DFT results

Li3PS2Se2 (P-421m, #113), Cmm2 order with 29% unlike pairs / PBE (remark: doubtful: the cells may differ in a second way, such as a distortion that only some of them made, so their differences needn't come from the stated change) / average volume per atom 21.6 Å^3/atom
GaInAsSb (R3m), +1.5% uniaxial strain along [0001] / LDA / average volume per atom 27.9 Å^3/atom
PdCo3 intermetallic (P-6m2, #187) / PET-OMat-S (machine-learned potential) / average volume per atom 12.1 Å^3/atom
zirconium titanium oxide (ZrTi3O8) (Cm, #8), -2% biaxial strain in the (100) plane / GFN1-xTB (tight binding) / average volume per atom 11.1 Å^3/atom
gallium aluminum oxide (GaAlO3) (Cm, #8), +0.75% biaxial strain in the (001) plane / PET-OMat-S (machine-learned potential) / average volume per atom 10.4 Å^3/atom
lonsdaleite (carbon) (P63/mmc, #194), -3% biaxial strain in the (10-10) plane / PET-OMat-S (machine-learned potential) / average volume per atom 5.4 Å^3/atom [measured: unstrained C (P63/mmc): volume 5.66 Å³/atom (diffraction)]
W4GeSi7 (Amm2, #38), at 2 GPa / MACE-MPA-0 (machine-learned potential) / average volume per atom 13.6 Å^3/atom
yttrium aluminum oxide (YAl3O6) (C2/m, #12), +1.5% biaxial strain in the (001) plane / MACE-MPA-0 (machine-learned potential) / average volume per atom 11.9 Å^3/atom
hcp silver (P63/mmc, #194), +1.2% biaxial strain in the (10-10) plane / SCC-DFTB (tight binding) / average volume per atom 19.4 Å^3/atom [measured: unstrained Ag (P63/mmc): volume 17.81 Å³/atom (diffraction)]
dizirconium carbide (Zr2C) (R-3m, #166) / PBEsol / average volume per atom 16.8 Å^3/atom
ZrTiSe4 (R-3m) / PET-MAD-S 1.6 (machine-learned potential) / average volume per atom 21.1 Å^3/atom [measured: ZrTiSe4 (P2/m): volume 23.13 Å³/atom (diffraction)]
Sn2GeSi (Pm, #6), -1% uniaxial strain along [001] / LDA / average volume per atom 27.1 Å^3/atom
MgCu4S5 (R3m) / PBE / average volume per atom 18.8 Å^3/atom
beta-tin / vdW-DF-cx / average volume per atom 27.9 Å^3/atom [measured: volume 27.06 Å³/atom (298 K, diffraction)]
Ba2ZrTiO6 (P4/mmm), -1.5% uniaxial strain along [001] / rigid-ion Morse (force field) / average volume per atom 13.8 Å^3/atom
W5Mo2 intermetallic (C2/m, #12), -1.6% biaxial strain in the (010) plane / PBE / average volume per atom 15.8 Å^3/atom